Computed values

We ran PBEsol on Al<sub>3</sub>Zn<sub>2</sub> in R-3m, No. 166 and found that its elastic constant C33 is 117.2 GPa, its elastic constant C44 is 24.26 GPa, its Drude plasma energy (mean over directions) is 10.36 eV, its Drude plasma energy (in the basal plane) is 10.31 eV, its Drude plasma energy (along c) is 10.47 eV and its resistivity times mean free path, ρλ (mean over directions) is 6.199 10⁻¹⁶ Ω m². When AlN<sub>6</sub>Sc<sub>2</sub>Y<sub>3</sub> in P4/mmm, No. 123 is calculated with PET-MAD-S 1.6 (machine-learned potential), the bulk modulus is 163 GPa. When BaCdPt2Al in I-4m2 is calculated with OFR2, the density of states within about 0.2 eV of the Fermi level is 0.461 states/eV per atom. We ran rVV10 on Zr3S3Se2Te in P3m1 (-0.8% biaxial strain in the (0001) plane) and found that its lowest optical phonon at the zone centre (negative if imaginary) is 21.90 cm⁻¹. We ran r2SCAN on AsCdSeY in R3m, No. 160 and found that its static dielectric constant is 10.8. We ran rVV10 on Re<sub>3</sub>Se<sub>4</sub>Te<sub>2</sub> in P-3m1, No. 164 and found that its volume is 22.4 Å³ per atom. When NbCr3 in Immm is calculated with r2SCAN, the density of states within about 0.2 eV of the Fermi level is 0.572 states/eV per atom and the mean Fermi velocity is 5.274 10⁵ m/s. We ran PBEsol on BaScSe2F in P4/mmm (on the lattice of BaScS2F) and found that its calculated smallest direct gap is 0.966 eV. We ran PBEsol on AuGePr in P6<sub>3</sub>mc, No. 186 and found that its volume is 21.7 Å³ per atom. We ran vdW-DF-C09 on LiLa2AuO2Se2 in P-4m2 (+1.6% biaxial strain in the (001) plane) and found that its volume is 19.2 Å³ per atom. We ran MACE-MPA-0 (machine-learned potential) on Ag<sub>2</sub>MgSr in R-3m, No. 166 and found that its formation energy is -0.27 eV per atom. We ran LDA+SOC on FrNa2AsS4 in I-42m (remark: doubtful: it includes the strain energy of another functional's geometry) and found that its formation energy is -0.84 eV per atom. When Cd2Zn3O5 in I-4m2 is calculated with r²SCAN0, the calculated band gap is 2.53 eV. In experiments on Cd0.4Zn0.6O (alloy, wurtzite, P63mc), the optical gap is 2.95 eV (direct, electrodeposited polycrystalline film, optical transmission). We ran MACE-MPA-0 (machine-learned potential) on MoN<sub>2</sub>Ti<sub>2</sub>V in Imm2, No. 44 (-3% uniaxial deformation along [001]) (remark: without LO-TO splitting) and found that its highest zone-center phonon is 595 cm⁻¹. We ran HSE06 on C<sub>3</sub>PbSi in R-3m, No. 166 and found that its calculated band gap is 0.00 eV. When CoI<sub>3</sub> in R-3, No. 148 (P = 4.5 GPa) is calculated with r²SCAN+rVV10 (remark: without LO-TO splitting), the highest zone-center phonon is 260 cm⁻¹. When Au<sub>3</sub>Se<sub>2</sub>TaTe<sub>2</sub> in Cmm2, No. 35 is calculated with PBEsol, the volume is 28.4 Å³ per atom. When AlAuZr in P6<sub>3</sub>/mmc, No. 194 (-3% uniaxial deformation along [11-20]) is calculated with HSE06 (remark: without LO-TO splitting), the highest zone-center phonon is 358 cm⁻¹. We ran CAM-B3LYP on α-OPb in P4/nmm, No. 129 (+1.6% uniaxial deformation along [100]) and found that its calculated band gap is 4.50 eV. In the lab, unstrained OPb (P4/nmm) shows a band gap of 1.94 eV (300 K, optical absorption). We ran r²SCAN+rVV10 on Zr2TiS3Se3 in R3 (remark: without LO-TO splitting) and found that its highest zone-center phonon is 326 cm⁻¹. When BaPb3S4 in Cmmm (+1.6% uniaxial strain along [010]) is calculated with r2SCAN (remark: doubtful), the mean electronic relative permittivity is 9.767 and the long-wavelength refractive index (mean over directions) is 3.125. We ran vdW-DF2 on LiNbO<sub>6</sub>Sc<sub>2</sub> in R3, No. 146 and found that its calculated smallest direct gap is 4.002 eV. We ran r²SCAN+SOC on AuIn<sub>2</sub>Ni<sub>3</sub> in P6/mmm, No. 191 and found that its volume is 16.6 Å³ per atom. When V5S4 in I4/m is calculated with r2SCAN, the lowest optical phonon at the zone centre (negative if imaginary) is 192.1 cm⁻¹. When Fr3TeSe in P-6 is calculated with HSE06, the calculated band gap is 2.07 eV. When HfN<sub>4</sub>TaV<sub>2</sub> in Pmm2, No. 25 (at the lattice parameters of TaNbV<sub>2</sub>N<sub>4</sub>) is calculated with r2SCAN, the mean distance to the nearest neighbour is 2.116 Å and the mean distance from the Hf site to its 6 nearest neighbours is 2.185 Å. We ran r²SCAN+D3(BJ) on ordered In<sub>0.6</sub>Al<sub>0.4</sub>P in Imm2, No. 44 and found that its calculated band gap is 1.88 eV. Experiment gives In0.6Al0.4P (alloy, P63mc) a band gap of 2.23 eV (nanostructure, 300 K, photoluminescence). We ran MACE-MPA-0+D3(BJ) (machine-learned potential) on H<sub>2</sub>KPtRb in R3m, No. 160 and found that its formation energy is -0.27 eV per atom. We ran r²SCAN+D3(BJ) on beta-GaS in P63/mmc (started as P63/mmc) (remark: without LO-TO splitting) and found that its highest zone-center phonon is 370 cm⁻¹. When it is measured, the highest zone-centre phonon is 360.6 cm⁻¹ (β, single crystal, 298 K, A1g, highest Raman-active mode, Raman scattering). When alpha-quartz GeO<sub>2</sub> in P3<sub>1</sub>21, No. 152 (biaxially strained by +3% in the (0001) plane, cell otherwise fixed) is calculated with DD-RSH-CAM, the calculated band gap is 7.94 eV. In experiments on unstrained GeO2 (hexagonal, quartz type, P3121), the band gap is 6.6 eV. We ran PBEsol on As<sub>4</sub>GaIn<sub>4</sub>P in Imm2, No. 44 (-2.4% uniaxial deformation along [010]) and found that its volume is 26.2 Å³ per atom. We ran SevenNet-l3i5+D3(BJ) (machine-learned potential) on CsHgO<sub>2</sub>Rb in I4mm, No. 107 and found that its shear modulus (Hill average) is 9.98 GPa, its Young's modulus (Hill average) is 26.32 GPa, its elastic constant C11 is 29.93 GPa, its elastic constant C12 is 13.77 GPa, its elastic constant C13 is 20.06 GPa and its elastic constant C33 is 71.03 GPa.